Simulation summary

- TiNi2Si2O8 (C2/m): r2SCAN+U max. atomic moment 1.70 Bohr magnetons, magnetisation μ0M 0.00 T, lowest energy among non-FM spin configurations, referenced to FM -7 meV per magnetic atom
- RuAlLa2O6 (P21/c): r2SCAN max. atomic moment 0.60 Bohr magnetons, magnetisation μ0M 0.10 T, lowest energy among non-FM spin configurations, referenced to FM 4 meV per magnetic atom
- Ag8MnIn7Te12Se3I (P1): r2SCAN+rVV10 max. atomic moment 4.29 Bohr magnetons, magnetisation μ0M 0.00 T, lowest energy among non-FM spin configurations, referenced to FM -2 meV per magnetic atom
- FeNi13O14 (C2/m): r2SCAN+U max. atomic moment 3.37 Bohr magnetons, magnetisation μ0M 0.00 T, lowest energy among non-FM spin configurations, referenced to FM -106 meV per magnetic atom
- Co8OsO32S7 (Pm): HSE06 (remark: the magnetic order is undecided) max. atomic moment 2.63 Bohr magnetons, magnetisation μ0M 0.21 T, lowest energy among non-FM spin configurations, referenced to FM -3 meV per magnetic atom
- Ni2Rh3Pt3 (Im-3m): r2SCAN max. atomic moment 1.01 Bohr magnetons, magnetisation μ0M 0.42 T, spin polarization ratio at the Fermi energy (absolute value) 37 %, lowest energy among non-FM spin configurations, referenced to FM 28 meV per magnetic atom
- CoGeTeO6 (P-421m): r2SCAN+U max. atomic moment 2.58 Bohr magnetons, spin polarization ratio at the Fermi energy (absolute value) 0.00 %, lowest energy among non-FM spin configurations, referenced to FM -7.7 meV per magnetic atom
- GdMg11FeSi11O36 (Pm): r2SCAN (remark: the magnetic order is undecided) max. atomic moment 6.83 Bohr magnetons, magnetisation μ0M 0.05 T, lowest energy among non-FM spin configurations, referenced to FM -9.8 meV per magnetic atom
- Fe2Co2NiAl5 (P4/mmm): r2SCAN max. atomic moment 2.14 Bohr magnetons, magnetisation μ0M 0.00 T, spin polarization ratio at the Fermi energy (absolute value) 0.00 %
- EuMg2Au4 (I4/mmm): r2SCAN max. atomic moment 6.75 Bohr magnetons, magnetisation μ0M 0.58 T, spin polarization ratio at the Fermi energy (absolute value) 35 %, lowest energy among non-FM spin configurations, referenced to FM 5 meV per magnetic atom
- Ti10SiSb5 (I422): r2SCAN (remark: the magnetic order is undecided) max. atomic moment 0.06 Bohr magnetons, magnetisation μ0M 0.02 T, spin polarization ratio at the Fermi energy (absolute value) 4 %, lowest energy among non-FM spin configurations, referenced to FM 0.0 meV per magnetic atom
- AlRuFe2ZrSc (Cmc21): r2SCAN max. atomic moment 2.51 Bohr magnetons, magnetisation μ0M 0.00 T, spin polarization ratio at the Fermi energy (absolute value) 0.00 %, lowest energy among non-FM spin configurations, referenced to FM -18 meV per magnetic atom
- RuSr4O6 (R-3c): r2SCAN max. atomic moment 1.17 Bohr magnetons, magnetisation μ0M 0.00 T, lowest energy among non-FM spin configurations, referenced to FM -7 meV per magnetic atom
- Li47TcO24 (Pm): r2SCAN max. atomic moment 1.91 Bohr magnetons, magnetisation μ0M 0.00 T, lowest energy among non-FM spin configurations, referenced to FM -1 meV per magnetic atom
- NiAlO5As (P-1): r2SCAN+U max. atomic moment 1.71 Bohr magnetons, magnetisation μ0M 0.00 T, lowest energy among non-FM spin configurations, referenced to FM -3 meV per magnetic atom
- V7HfGd7SiO32 (Fmm2): HSE06 (remark: the magnetic order is undecided) max. atomic moment 6.89 Bohr magnetons, magnetisation μ0M 0.12 T, lowest energy among non-FM spin configurations, referenced to FM -1 meV per magnetic atom
- MnB (Cmcm): PBEsol max. atomic moment 1.59 Bohr magnetons, magnetisation μ0M 1.18 T, spin polarization ratio at the Fermi energy (absolute value) 10 %, lowest energy among non-FM spin configurations, referenced to FM 23 meV per magnetic atom [lab value: saturation moment per atom = 0.77 μB (10 K, vibrating-sample magnetometry)]
- PaCuBa2O6 (Fm-3m): r2SCAN max. atomic moment 0.95 Bohr magnetons, magnetisation μ0M 0.00 T, lowest energy among non-FM spin configurations, referenced to FM -56 meV per magnetic atom
- Al4V7O16 (R-3m): r2SCAN (remark: the magnetic order is undecided) max. atomic moment 1.82 Bohr magnetons, magnetisation μ0M 0.04 T
- BeCe6O12 (R-3): PBEsol max. atomic moment 0.31 Bohr magnetons, magnetisation μ0M 0.09 T, spin polarization ratio at the Fermi energy (absolute value) 100 %, lowest energy among non-FM spin configurations, referenced to FM 9 meV per magnetic atom
- Ta2V4O9 (P-3c1): HSE06 max. atomic moment 2.18 Bohr magnetons, magnetisation μ0M 0.00 T, lowest energy among non-FM spin configurations, referenced to FM -194 meV per magnetic atom
- ThCo2Si2 (I4/mmm): r2SCAN max. atomic moment 0.82 Bohr magnetons, magnetisation μ0M 0.21 T, spin polarization ratio at the Fermi energy (absolute value) 13 %, lowest energy among non-FM spin configurations, referenced to FM 7 meV per magnetic atom
- Ni8Cu2Te9 (P4): r2SCAN max. atomic moment 0.49 Bohr magnetons, magnetisation μ0M 0.00 T, spin polarization ratio at the Fermi energy (absolute value) 0.00 %, lowest energy among non-FM spin configurations, referenced to FM -6 meV per magnetic atom
- In26MoP26Cl (R3m): r2SCAN+rVV10 max. atomic moment 2.34 Bohr magnetons, magnetisation μ0M 0.00 T, spin polarization ratio at the Fermi energy (absolute value) 0.00 %, lowest energy among non-FM spin configurations, referenced to FM -35 meV per magnetic atom
- NiCo2 (P-3m1): r2SCAN max. atomic moment 1.93 Bohr magnetons, magnetisation μ0M 1.57 T, spin polarization ratio at the Fermi energy (absolute value) 59 %, lowest energy among non-FM spin configurations, referenced to FM 15 meV per magnetic atom
- Co3Ru3In2Al4 (P4/mmm): r2SCAN max. atomic moment 1.07 Bohr magnetons, magnetisation μ0M 0.00 T, spin polarization ratio at the Fermi energy (absolute value) 0.00 %, lowest energy among non-FM spin configurations, referenced to FM -71 meV per magnetic atom
- Tc3Ge2As (Pnma): r2SCAN+rVV10 (remark: the magnetic order is undecided) max. atomic moment 0.25 Bohr magnetons, magnetisation μ0M 0.00 T, spin polarization ratio at the Fermi energy (absolute value) 0.00 %, lowest energy among non-FM spin configurations, referenced to FM -2 meV per magnetic atom
- Co9La2Si (Immm): r2SCAN max. atomic moment 1.85 Bohr magnetons, magnetisation μ0M 0.93 T, spin polarization ratio at the Fermi energy (absolute value) 60 %, lowest energy among non-FM spin configurations, referenced to FM 18 meV per magnetic atom
- AlFeB (Cmcm): r2SCAN max. atomic moment 1.54 Bohr magnetons, magnetisation μ0M 0.57 T, spin polarization ratio at the Fermi energy (absolute value) 20 %, lowest energy among non-FM spin configurations, referenced to FM 33 meV per magnetic atom
- NiPb2F6 (P-3): r2SCAN+U+rVV10 (remark: the magnetic order is undecided) max. atomic moment 1.75 Bohr magnetons, magnetisation μ0M 0.20 T, lowest energy among non-FM spin configurations, referenced to FM 0.0 meV per magnetic atom
- Mo2CrNaO8 (C2/c): r2SCAN+U max. atomic moment 2.38 Bohr magnetons, magnetisation μ0M 0.00 T, lowest energy among non-FM spin configurations, referenced to FM -4 meV per magnetic atom
- TcNiSbO7 (P-3): r2SCAN+U+rVV10 max. atomic moment 1.71 Bohr magnetons, magnetisation μ0M 0.00 T, lowest energy among non-FM spin configurations, referenced to FM -2 meV per magnetic atom